When trigonal B$_6$P$_2$AsSb$_3$ in P3m1, #156 is calculated with r2SCAN meta-GGA, the volume is 15.2 Å³/atom. We ran PET-OMAD-S (machine-learned potential) on hexagonal intermetallic Pt$_5$In in P-62m, #189 and found that its volume is 15.7 Å³/atom. We ran r2SCAN+D3(BJ) on NaH4WNS4 in I-4 and found that its volume is 18.3 Å³/atom. We ran PET-OMat-S+D3(BJ) (machine-learned potential) on trigonal NaGeP in P3m1, #156 and found that its volume is 21.1 Å³/atom. When cubic ordered CsBa$_{0.5}$Sr$_{0.5}$F$_3$ in Fm-3m, #225 is calculated with r2SCAN meta-GGA, the volume is 23.7 Å³/atom. We ran r2SCAN meta-GGA on monoclinic Cu$_2$ZnSiS$_3$Se in Cm, #8 and found that its volume is 18.6 Å³/atom. We ran DFT (PBEsol) on BeMg3Se4 in R3m and found that its volume is 23.7 Å³/atom. We ran r2SCAN meta-GGA on orthorhombic ordered Si$_{0.5}$Sn$_{0.5}$ in I2$_1$2$_1$2$_1$, #24 and found that its volume is 26.8 Å³/atom. When tetragonal hafnium cobalt phosphide Hf$_4$CoP in I422, #97 is calculated with HSE06 hybrid DFT, the volume is 17.7 Å³/atom. When trigonal Ti$_3$Se$_4$Te$_2$ in P3m1, #156 is calculated with r2SCAN+D3(BJ), the volume is 23.6 Å³/atom. We ran vdW-DF-cx on rhombohedral InC$_3$O$_6$H$_3$ in R3m, #160 and found that its volume is 9.0 Å³/atom. When monoclinic Fe$_2$P$_2$O$_7$ (ferrous pyrophosphate) in C2/m, #12 is calculated with r2SCAN meta-GGA, the volume is 11.0 Å³/atom. Experimentally, Fe2P2O7 (P21/c) has a volume of 11.11 Å³/atom (298 K, diffraction). When rhombohedral intermetallic YCu$_2$Al in R-3m, #166 is calculated with SCAN, the volume is 17.3 Å³/atom. We ran DFT (PBEsol) on GaSb (gallium antimonide) and found that its volume is 28.6 Å³/atom. We ran DFT-LDA on Ti3NiPd2Ge3 in Amm2 (+4.5% uniaxial strain along [100]) and found that its volume is 14.5 Å³/atom. We ran PET-MAD-S 1.6 (machine-learned potential) on TaNbCuAl3 in R3m (-1% uniaxial strain along [1-100]) and found that its volume is 14.8 Å³/atom.